{"formula": "β-gallium oxide hydroxide", "xc": "DFT (r2SCAN)", "electronic permittivity by r2SCAN": 3.64}
{"formula": "ScPdP", "sg": "F-43m", "xc": "r²SCAN+rVV10", "formation energy [eV/atom]": -1.13}
{"formula": "vysotskite (PdS)", "sg": "P42/m", "xc": "DFT (r2SCAN)", "mean lattice thermal conductivity with one isotope of each element at 300 K by the Boltzmann equation in r2SCAN [W/(m K)]": 23.96, "share of the heat-carrying phonons' scattering that is by four-phonon collisions at 300 K by the Boltzmann equation in r2SCAN [%]": 13}
{"formula": "VMnCo2", "sg": "Fm-3m", "xc": "DFT (r2SCAN)", "density [g/cm³]": 7.82, "energy above competing phases [meV/atom]": -34, "cohesive energy [eV/atom]": 4.55, "states at Fermi level [per eV per atom]": 0.66}
{"formula": "LiScS2", "sg": "R-3m", "xc": "DFT (r2SCAN)", "static dielectric constant": 19.1}
{"formula": "ordered Sr0.5Ca0.5As", "sg": "P6_3/mmc", "xc": "DFT (r2SCAN)", "volume [Å³/atom]": 28.8}
{"formula": "AgNbO3", "sg": "R3c", "xc": "DFT (r2SCAN)", "calculated band gap [eV]": 2.41, "measured": "AgNbO3 (Pbcm): band gap = 2.8 eV (polycrystal, UV-vis absorption)"}
{"formula": "ZnIr2S4", "sg": "Fd-3m", "xc": "r²SCAN+rVV10", "lowest optical vibration at Γ [cm⁻¹]": 110, "top vibration frequency [cm⁻¹]": 410}